Calculated properties

compound	space group	system	observed	method	remark	result
triclinic KSr$_7$Ir$_4$Ta$_4$O$_{24}$	P$\bar{1}$, no. 2	-	-	r2SCAN	the magnetic order is undecided	net spin moment 0.02 μB/atom
triclinic K$_2$(NO$_2$)(NO$_3$)	P$\bar{1}$, no. 2	-	-	r2SCAN	-	cell volume per atom 16.7 Å3/atom
trigonal Ti$_3$Ge$_2$N$_4$	P$\bar{3}$m1, no. 164	-	-	r2SCAN	-	formation energy from the elements -1.05 eV atom⁻¹
monoclinic Li$_4$MoO$_5$	C2/c, no. 15	-	-	r²SCAN+U	-	bulk modulus B 79 GPa
triclinic Cs$_3$Rb$_3$In$_6$Sb$_4$Te$_8$	P$\bar{1}$, no. 2	-	-	r²SCAN+rVV10	-	shear modulus μ 6 GPa; Young's modulus (Y) 16 GPa
CuScW2O8	C2/c	-	-	r2SCAN	-	cell volume per atom 11.4 Å3/atom
monoclinic TmLuO$_2$(O$_2$)	P2$_1$/m, no. 11	(1 1 $\bar{1}$)-oriented surface	-	r²SCAN+rVV10	4f levels left out	depth of the valence band maximum below the vacuum level in semilocal DFT 5.96 eV; depth of the conduction band minimum below the vacuum level in semilocal DFT 1.60 eV
Ba2ThSb2O	Immm	(001) surface	-	r²SCAN+rVV10	-	surface energy γ 0.40 J/m2
monoclinic copper metagermanate	C2/m, no. 12	-	-	r²SCAN+U	-	net spin moment 0.00 μB/atom
Hf3N2	R3m	-	-	r2SCAN	-	theoretical density 13.46 g cm⁻³; energy relative to the most stable decomposition products 107 meV atom⁻¹; E$_{coh}$ 7.23 eV atom⁻¹; N(E$_F$) 0.48 per eV per atom
monoclinic GdMg$_{11}$FeSi$_{11}$O$_{36}$	Pm, no. 6	-	-	HSEsol	the magnetic order is undecided	net spin moment 0.03 μB/atom
monoclinic LiOH·H$_2$O	Pm, no. 6	-	-	r²SCAN+D4	-	bulk modulus B 40 GPa
CaC2-III	C2/m	-	CaC2 (CaC2-I, tetragonal, I4/mmm): bulk modulus = 62 GPa (powder, in situ high-pressure XRD)	r2SCAN	-	bulk modulus B 59 GPa
CsKAl6O4N4	C222	(010) surface	-	r²SCAN+rVV10	may be polar	surface energy γ 2.24 J/m2
Cr8O21	P-1	-	-	r²SCAN+U	-	bulk modulus B 29 GPa
PbLa2Bi9O2Se7	Cm	-	-	r2SCAN	-	cell volume per atom 29.8 Å3/atom
rhombohedral La$_6$Ge(OH)$_2$As$_4$	R$\bar{3}$m, no. 166	ISPIN = 1	-	r²SCAN+D4	-	cell volume per atom 25.4 Å3/atom
rhombohedral SrCa$_2$WO$_6$	R3, no. 146	-	-	HSE06	-	static dielectric constant κ 16.6
ZnO	Cmmm	-	ZnO (P63mc): cohesive energy = 728.18 kJ/mol (enthalpy of atomisation at 298.15 K); ZnO (hexagonal, P63mc): density = 5606 kg/m³ (293 K)	r2SCAN	-	theoretical density 6.13 g cm⁻³; energy relative to the most stable decomposition products 115 meV atom⁻¹; E$_{coh}$ 3.65 eV atom⁻¹
orthorhombic Y$_2$ScNi	Pnma, no. 62	-	-	r2SCAN	-	net spin moment 0.00 μB/atom
monoclinic Ag$_3$CuS$_3$	P2$_1$/m, no. 11	-	-	r2SCAN	-	formation energy from the elements -0.01 eV atom⁻¹
triclinic Na$_{14}$Cd$_3$Sb$_4$O$_{20}$	P1, no. 1	-	-	HSE06	-	calculated electronic band gap 3.52 eV
monoclinic Mg$_5$InGa$_6$Al$_3$Te$_{20}$	C2, no. 5	-	-	the study of doping limits (r²SCAN, against HSE06's band edges)	-	n-type Fermi-level limit below E$_C$ 0.77 eV; p-type Fermi-level pinning energy above the valence-band maximum 1.05 eV; min(n-type doping limit below CBM, p-type doping limit above VBM) 0.77 eV
monoclinic Sc$_2$GeS$_4$	P2$_1$/m, no. 11	-	-	r²SCAN+rVV10	-	net spin moment 0.00 μB/atom
trigonal CsLa$_2$PS$_2$	P$\bar{3}$m1, no. 164	-	-	r²SCAN+rVV10	-	bulk modulus B 50 GPa
monoclinic MnTa$_3$O$_6$	C2/m, no. 12	-	-	r2SCAN	-	shear modulus μ 99 GPa; Young's modulus (Y) 258 GPa
rhombohedral LaAc$_2$GaN$_3$	R$\bar{3}$m, no. 166	-	-	r2SCAN	-	formation energy from the elements -1.23 eV atom⁻¹
monoclinic Ni$_5$Ta$_3$O$_{12}$	Cc, no. 9	-	-	r²SCAN+U	-	bulk modulus B 186 GPa
triclinic Cd$_7$InP$_{16}$	P1, no. 1	-	-	r²SCANh	-	formation energy from the elements -0.18 eV atom⁻¹
tetragonal RbPd$_2$Ge$_2$	I4/mmm, no. 139	-	-	r²SCAN+rVV10	-	formation energy from the elements -0.34 eV atom⁻¹
monoclinic Cu$_2$CdGeSe$_2$S$_2$ (1 0 0) surface	C2, no. 5	-	-	band alignment (HSE06, as a correction to r²SCAN+rVV10)	-	height of the HSE06 conduction band edge above the water reduction level at pH 7 -0.08 eV; OER driving force of photogenerated holes at pH 7 from HSE06 0.09 eV; limiting overpotential available for splitting neutral water on the most stable crystal face at the HSE06 level -0.08 eV
trigonal Li$_3$LaN$_2$ (10$\bar{1}$2) surface	P$\bar{3}$m1, no. 164	-	-	r2SCAN	-	ionization potential (IP) 2.90 eV